Simulation summary

Task: estimate the DFT-HSE06 result for the neutral Cu_i defect in CsB3H3 in Fm-3m, No. 225 (28-atom cell).
Answer: calculated widest band gap in the vicinity of the Fermi level 4.165 eV and calculated E_gap (HOMO-LUMO) 0.000 eV

Measurements on undoped AlCuS2 (chalcopyrite, I-42d) find a band gap of 3.5 eV (direct).
Q: What does SCAN+rVV10 give for the Fe_Cu defect in chalcopyrite AlCuS2 in I-42d, No. 122 (1 in 8)?
A: The calculated widest band gap in the vicinity of the Fermi level is 1.119 eV and the calculated E_gap (HOMO-LUMO) is 1.119 eV.

Task: estimate the DFT-HSE06 result for the S_O defect in OsRb2O2F4 in C2/m, No. 12 (1 in 8).
Answer: calculated widest band gap in the vicinity of the Fermi level 2.496 eV and calculated E_gap (HOMO-LUMO) 2.496 eV

Q: What does DFT (LDA) give for the Sc_Mg defect (4-fold site) in Mg3BN3 in P4/mmm, No. 123 (1 in 24)?
A: The calculated widest band gap in the vicinity of the Fermi level is 0.259 eV and the calculated E_gap (HOMO-LUMO) is 0.000 eV.

Task: estimate the DD-PBE0 result for Rb substituting for Cs in CsAlTe3 in P21/c (1 in 8).
Answer: calculated widest band gap in the vicinity of the Fermi level 2.556 eV and calculated E_gap (HOMO-LUMO) 2.556 eV

Task: estimate the DFT-HSE06 result for Ta substituting for U in Ba3UAgS6 in R-3c (1 in 4) (remark: doubtful: the k-points may have missed a band edge, or a crossing of bands).
Answer: calculated widest band gap in the vicinity of the Fermi level 2.596 eV and calculated E_gap (HOMO-LUMO) 2.596 eV

Task: estimate the DD-r2SCANH result for ZrMnCu2S4 in Fmm2, No. 42.
Answer: calculated widest band gap in the vicinity of the Fermi level 2.012 eV, calculated E_gap (HOMO-LUMO) 2.012 eV and largest local spin magnetic moment μ_spin 4.232 μB

Task: estimate the DFT-r2SCAN result for a neutral Te-on-Cr antisite in CsCrTe2 in R3m (28-atom cell).
Answer: calculated widest band gap in the vicinity of the Fermi level 0.745 eV and calculated E_gap (HOMO-LUMO) 0.000 eV

Q: What does v2-sregTM give for the neutral O_i defect in Pb2K2O3 in I213, No. 199 (28-atom cell)?
A: The calculated widest band gap in the vicinity of the Fermi level is 0.836 eV and the calculated E_gap (HOMO-LUMO) is 0.836 eV.

Q: What does r2SCAN+rVV10 give for the neutral V_P defect in InNaP in C2/m, No. 12 (36-atom cell)?
A: The calculated widest band gap in the vicinity of the Fermi level is 0.307 eV and the calculated E_gap (HOMO-LUMO) is 0.000 eV.

Experiment gives undoped GeS2 (amorphous) an optical gap of 3.07 eV.
Q: What does GW (G₀W₀@HSE06) give for the Nb_Ge defect in GeS2 in I-42d, No. 122 (1 in 10) (remark: doubtful)?
A: The calculated widest band gap in the vicinity of the Fermi level is 1.998 eV.

Task: estimate the DFT-HSE06 result for Cd substituting for Ag in Ag2GeS2Te in Imm2 (10% Cd).
Answer: calculated widest band gap in the vicinity of the Fermi level 0.761 eV and calculated E_gap (HOMO-LUMO) 0.000 eV

Task: estimate the DFT-HSE06 result for the neutral V_Ca defect (4-fold site) in NbCa3N3 in Cmcm, No. 63 (28-atom cell) (remark: doubtful: the moment doesn't fit the electron count, so bands are partly filled on this k-mesh).
Answer: calculated widest band gap in the vicinity of the Fermi level 0.257 eV

Q: What does HISS give for the S_O defect (site 3 of 4) in Ge3PO4F3 in P1, No. 1 (6.25% S)?
A: The calculated widest band gap in the vicinity of the Fermi level is 5.376 eV and the calculated E_gap (HOMO-LUMO) is 5.376 eV.

Task: estimate the HSE12 result for a neutral Se vacancy (site 1 of 5) in a sheet of Zr4SnSe10 (30-atom cell).
Answer: calculated widest band gap in the vicinity of the Fermi level 0.987 eV and calculated E_gap (HOMO-LUMO) 0.107 eV

Measurements on undoped SnSrO3 (Pnma) find a band gap of 3.9 eV (powder, 295 K, UV-Vis-NIR reflectance).
Task: estimate the sX-LDA result for the Zr_Sn defect in orthorhombic SnSrO3 in Pnma, No. 62 (1 in 8).
Answer: calculated widest band gap in the vicinity of the Fermi level 3.894 eV and calculated E_gap (HOMO-LUMO) 3.894 eV

When undoped GdNbO4 (monoclinic fergusonite, C2/c) is measured, the band gap is 4.93 eV (powder, UV-vis diffuse reflectance).
Q: What does DFT-HSE06 give for N substituting for O (3-fold site) in GdNbO4 in C2/c (1 in 16) (remark: doubtful)?
A: The calculated widest band gap in the vicinity of the Fermi level is 2.228 eV.

Q: What does DFT-r2SCAN give for Ac2CoSnO6 in C2/m (remark: not the ground state; doubtful)?
A: The calculated widest band gap in the vicinity of the Fermi level is 1.458 eV and the calculated E_gap (HOMO-LUMO) is 1.458 eV.

Q: What does DFT-HSE06 give for ordered Cd0.75Hg0.25Se in Pmc21, No. 26?
A: The calculated widest band gap in the vicinity of the Fermi level is 1.079 eV and the calculated E_gap (HOMO-LUMO) is 1.079 eV.

Task: estimate the DFT-HSE06 result for Po substituting for Te in Ag2TeS2Se in Cc (1 in 8).
Answer: calculated widest band gap in the vicinity of the Fermi level 2.328 eV and calculated E_gap (HOMO-LUMO) 2.328 eV

Task: estimate the sX-LDA result for Hf2SnSrO6 in R3, No. 146.
Answer: calculated widest band gap in the vicinity of the Fermi level 3.778 eV and calculated E_gap (HOMO-LUMO) 3.778 eV

Q: What does DFT-HSE06 give for ordered ZnIn1.5Al0.5O4 in R-3m, No. 166?
A: The calculated widest band gap in the vicinity of the Fermi level is 3.342 eV and the calculated E_gap (HOMO-LUMO) is 3.342 eV.

Task: estimate the rVV10 result for a neutral Cs vacancy (site 1 of 2) in Cs2Sn2O3 in R-3m (28-atom cell).
Answer: calculated widest band gap in the vicinity of the Fermi level 1.081 eV and calculated E_gap (HOMO-LUMO) 0.000 eV

Measurements on undoped CeO2 (Fm-3m) find a band gap of 3.2 eV (bulk).
Q: What does DFT-r2SCAN give for the neutral V_O defect in cubic CeO2 (48-atom cell)?
A: The calculated widest band gap in the vicinity of the Fermi level is 2.277 eV and the calculated E_gap (HOMO-LUMO) is 0.000 eV.

Task: estimate the DFT-HSE06 result for the neutral V_Sb defect in ScSbO4 in C2/c, No. 15 (24-atom cell).
Answer: calculated widest band gap in the vicinity of the Fermi level 1.859 eV, calculated E_gap (HOMO-LUMO) 0.302 eV, net spin magnetisation per cell 5 μB and largest local spin magnetic moment μ_spin 1.278 μB

Task: estimate the DD-r2SCANH result for ordered Mg2Sn1.5Ge1.5O8 in P3m1, No. 156.
Answer: calculated widest band gap in the vicinity of the Fermi level 5.697 eV and calculated E_gap (HOMO-LUMO) 5.697 eV

Q: What does DFT-HSE06 give for a neutral Se vacancy (next to 2 Hf and 1 Sn) in a sheet of HfSn2S2Se4 (27-atom cell)?
A: The calculated widest band gap in the vicinity of the Fermi level is 1.078 eV and the calculated E_gap (HOMO-LUMO) is 1.078 eV.

Q: What does DFT-r2SCAN give for the neutral Ag_i defect in AgLiCl2 in P-4m2, No. 115 (32-atom cell)?
A: The calculated widest band gap in the vicinity of the Fermi level is 1.899 eV and the calculated E_gap (HOMO-LUMO) is 0.158 eV.

Q: What does DFT-r2SCAN give for the Zr_Hf defect in HfCa2O4 in Pbam, No. 55 (1 in 4)?
A: The calculated widest band gap in the vicinity of the Fermi level is 4.356 eV and the calculated E_gap (HOMO-LUMO) is 4.356 eV.

Q: What does DFT-PBEsol give for the Gd_In defect in delafossite InCuO2 in R-3m, No. 166 (1 in 7)?
A: The calculated widest band gap in the vicinity of the Fermi level is 0.650 eV and the calculated E_gap (HOMO-LUMO) is 0.650 eV.

Task: estimate the DD-r2SCANH result for the Bi_Se defect (site 6 of 7) in ordered W0.75Mo0.25S0.25Se1.75 in Pm, No. 6 (1 in 14).
Answer: calculated widest band gap in the vicinity of the Fermi level 0.869 eV and calculated E_gap (HOMO-LUMO) 0.000 eV

Task: estimate the DFT (LDA) result for the Sb_Te defect (next to 2 Cd and 2 Zn) in ordered Cd0.5Zn0.5Te in C2, No. 5 (8.33% Sb).
Answer: calculated widest band gap in the vicinity of the Fermi level 0.541 eV and calculated E_gap (HOMO-LUMO) 0.000 eV